Calculated properties

Task: estimate the DFT (r2SCAN) result for MgCdZn2Se4 [R3m, No. 160] (cell parameters taken from MgCdZn2S4).
Answer: average nearest-neighbor distance ⟨dNN⟩ 2.385 Å and mean bond length between the Se site and its 4 nearest neighbours 2.420 Å

Q: What does DFT (r2SCAN) give for Li2Ba2ZrS5 [C2/m]?
A: The volume is 23.5 A^3/atom.

Q: What does DFT (r2SCAN) give for Fr6H2BrCl3 [Cm, No. 8]?
A: The average distance d_avg from Cl to the 6 nearest atoms is 3.569 Å and the average distance d_avg from Br to the 6 nearest atoms is 3.664 Å.

Q: What does rVV10 give for FeB2 (iron diboride) [P6/mmm, No. 191]?
A: The volume is 7.3 A^3/atom.
Experiment gives FeB2 (P6/mmm) a volume of 8.12 Å³/atom (diffraction).